How well do first-principles methods describe CeAu3Al7 (R-3c)?

Volume. Calculations give 18.29 Å³/atom with r²SCAN. Experiment gives 18.19 Å³/atom (diffraction).